Calculated properties

Q: What does MACE-MPA-0 (machine-learned potential) give for Al3P2As (I-4m2)?
A: The average volume per atom is 21.5 Å^3/atom.

Q: What does MACE-MPA-0 (machine-learned potential) give for IrO2 (Pa-3)?
A: The average volume per atom is 10.2 Å^3/atom.
In the lab, IrO2 (P42/mnm) shows a volume of 10.68 Å³/atom (diffraction).

Task: estimate the DFT-PBE result for Cu2InScO4 (P-31m).
Answer: average volume per atom 13.7 Å^3/atom

Q: What does SevenNet-0 (machine-learned potential) give for ordered In1.5Al0.5O3 (R3) (-2% (10-10) biaxial strain)?
A: The average volume per atom is 11.8 Å^3/atom.

Q: What does r2SCAN+rVV10 give for B2 NiAl (Pm-3m)?
A: The average volume per atom is 11.6 Å^3/atom.
Experimentally, it has a volume of 11.96 Å³/atom (diffraction).

Q: What does MACE-MPA-0 (machine-learned potential) give for InScN2 (P3m1) (at 9 GPa)?
A: The average volume per atom is 13.5 Å^3/atom.

Task: estimate the DFT-PBEsol result for Heusler MnRh2Ge.
Answer: average volume per atom 13.5 Å^3/atom

Task: estimate the DFT-PBEsol result for ordered Sn0.4Ge0.6 (Cm).
Answer: average volume per atom 27.3 Å^3/atom

Task: estimate the DFT-PBEsol result for ordered Mg0.625Cd0.375S (P-4) (uniaxially strained by +0.5% along [100]).
Answer: average volume per atom 23.3 Å^3/atom

Task: estimate the PET-OMAD-S (machine-learned potential) result for alpha-CsSnI3 (Pm-3m) (+0.8% uniaxial strain along [001]).
Answer: average volume per atom 46.2 Å^3/atom
As measured, unstrained CsSnI3 (Pnma) has a volume of 43.59 Å³/atom (300 K, diffraction).

Task: estimate the PET-OMat-S (machine-learned potential) result for B20 NiSi (P213) (uniaxially strained by -1% along [001]).
Answer: average volume per atom 11.4 Å^3/atom
Measurements on unstrained NiSi (Pnma) find a volume of 12.10 Å³/atom (diffraction).

Task: estimate the RPBE+D3 result for wurtzite AlSb (P63mc) (-0.75% uniaxial strain along [0001]).
Answer: average volume per atom 29.5 Å^3/atom
In the lab, unstrained AlSb (F-43m) shows a volume of 28.86 Å³/atom (diffraction).

Q: What does rSCAN give for bcc Ba?
A: The average volume per atom is 66.4 Å^3/atom.
Experimentally, it has a volume of 63.44 Å³/atom (300 K, diffraction).

Q: What does DFT-PBE give for PdInSn (P3m1)?
A: The average volume per atom is 22.1 Å^3/atom.

Task: estimate the DFT-PBE result for Ba2CuS3 (P-6).
Answer: average volume per atom 35.6 Å^3/atom

Q: What does PET-OMat-S (machine-learned potential) give for RbMnTe2 (I-4m2) (-1.5% (001) biaxial strain)?
A: The average volume per atom is 35.1 Å^3/atom.

Q: What does rev-vdW-DF2 give for shandite-type Ni3Sn2S2 (5 GPa)?
A: The average volume per atom is 16.1 Å^3/atom.
In experiments on Ni3Sn2S2 (R-3m) at ambient pressure, the volume is 16.19 Å³/atom (diffraction).

Task: estimate the PET-OMat-S+D3(BJ) (machine-learned potential) result for LuTaO4 (R-3m).
Answer: average volume per atom 10.9 Å^3/atom
When LuTaO4 (P2/c) is measured, the volume is 11.92 Å³/atom (diffraction).

Q: What does DFT-PBEsol give for Zr2CoNiIn (Cmmm)?
A: The average volume per atom is 16.6 Å^3/atom.

Q: What does GFN1-xTB (tight binding) give for GeSi5 (Cmc21)?
A: The average volume per atom is 24.0 Å^3/atom.

Q: What does DFT-PBE give for ordered Hf0.5Zr0.5SiO4 (I-4m2)?
A: The average volume per atom is 11.1 Å^3/atom.

Q: What does DFT-PBE give for Sm3Fe2Co9C4 (P6/mmm)?
A: The average volume per atom is 11.9 Å^3/atom.

Q: What does PET-OMat-S (machine-learned potential) give for MnFe2Ni9 (Cmmm)?
A: The average volume per atom is 11.1 Å^3/atom.

Q: What does r2SCAN+rVV10 give for ZnSnSe2 (P-6m2) (remark: doubtful: the cell isn't fully relaxed)?
A: The average volume per atom is 30.6 Å^3/atom.